Calculated properties

We ran r2SCAN+rVV10 on orthorhombic C2Cl5La4 (space group #71) and found that its surface energy of the lowest termination of the easiest face is 0.36 J/m² and its work function of the lowest termination of the easiest face is 2.06 eV. We ran r2SCAN, with faces that a learned potential relaxed and DFT didn't on monoclinic Cr3Li5O7 (space group #11) and found that its formation energy of a 5 nm particle, from slabs that a learned potential relaxed and DFT didn't is -2.245 eV per atom. When Si: the Si(001) surface with 1 Cl and 2 Ge added, structure 399624 is calculated with PBEsol, the energy from the start is -1.13 eV. We ran r2SCAN+rVV10 on LaGeSbO6 (space group P312) and found that its net magnetic moment is 0.00 μB per atom. We ran r²SCAN on cubic IrLaSi (space group #198) and found that its density is 9.05 g/cm³, its energy above competing phases is -73 meV/atom, its cohesive energy is 6.34 eV/atom and its states at Fermi level is 0.31 per eV per atom. When WC-type zirconium monotelluride is calculated with GGA-PBE, the volume is 24.2 Å³ per atom. Experiment gives it a volume of 23.68 Å³/atom (diffraction). When BaNiP (space group P63/mmc) is calculated with GGA-PBE, the volume is 22.2 Å³ per atom. When hexagonal cesium magnesium triiodide (space group #194) is calculated with r2SCAN+rVV10, the volume is 40.1 Å³ per atom.